{"compound": "monoclinic In4AlN3P2", "space_group": "Cm, No. 8", "method": "GGA-PBEsol", "volume [Å³ per atom]": 17.6}
{"compound": "Sn2Cd3SeTe4", "space_group": "I4mm", "method": "SevenNet-0 (machine-learned potential)", "volume [Å³ per atom]": 29.5}
{"compound": "orthorhombic MnAl6", "method": "r2SCAN+rVV10", "volume [Å³ per atom]": 14.9}
{"compound": "USb2", "space_group": "P4/nmm", "system": "+0.5% uniaxial strain along [110]", "method": "PET-OMat-S (machine-learned potential)", "volume [Å³ per atom]": 27.1, "experiment": "unstrained USb2 (P4/nmm): volume 26.59 Å³/atom (diffraction)"}
{"compound": "tetragonal Hf2O", "space_group": "P4_2/mnm, No. 136", "method": "r2SCAN+SOC", "volume [Å³ per atom]": 15.4}
{"compound": "CrPd6Au2", "space_group": "C2/m", "method": "HSE12s", "remark": "not the ground state", "volume [Å³ per atom]": 15.7}
{"compound": "tetragonal In7P5As2", "space_group": "I-4m2, No. 119", "system": "+1.5% biaxial strain in the (100) plane", "method": "PET-OMAD-S (machine-learned potential)", "volume [Å³ per atom]": 26.7}
{"compound": "orthorhombic Ta2O5 (tantalum pentoxide)", "space_group": "Pmma, No. 51", "method": "PET-OMat-S (machine-learned potential)", "volume [Å³ per atom]": 12.8, "experiment": "Ta2O5 (Pmmm): volume 12.73 Å³/atom (diffraction)"}
{"compound": "orthorhombic TaTi3Co12", "space_group": "Immm, No. 71", "method": "EAM (force field)", "remark": "doubtful: it relaxed to a cell whose proportions differ from the given one's by over 8%", "volume [Å³ per atom]": 12.6}
{"compound": "La4Bi3Te", "space_group": "P2/c", "system": "+1% biaxial strain in the (100) plane", "method": "GGA-PBEsol", "volume [Å³ per atom]": 34.9}
{"compound": "monoclinic C6H11I3N2O", "space_group": "P2_1/c, No. 14", "system": "at 2 GPa", "method": "PET-OMat-S (machine-learned potential)", "volume [Å³ per atom]": 12.7, "experiment": "C6H11I3N2O (P21/c) at ambient pressure: volume 13.64 Å³/atom (150 K, diffraction)"}
{"compound": "trigonal Y3Zn2Ga", "space_group": "P-3m1, No. 164", "system": "+0.8% biaxial strain in the (0001) plane", "method": "r²SCAN", "volume [Å³ per atom]": 23.0}
{"compound": "NbCrB2", "space_group": "Amm2", "method": "r²SCAN", "volume [Å³ per atom]": 9.9}
{"compound": "monoclinic CoPtIr2Ge2Si6", "space_group": "Pm, No. 6", "system": "-3% biaxial strain in the (001) plane", "method": "MACE-MPA-0 (machine-learned potential)", "volume [Å³ per atom]": 15.3}
{"compound": "monoclinic Ba3Al3CdAu4", "space_group": "Cm, No. 8", "method": "r²SCAN", "volume [Å³ per atom]": 25.9}
{"compound": "Na2AgTlF6", "space_group": "R3", "system": "-1% biaxial strain in the (11-20) plane", "method": "GGA-PBEsol", "volume [Å³ per atom]": 15.0}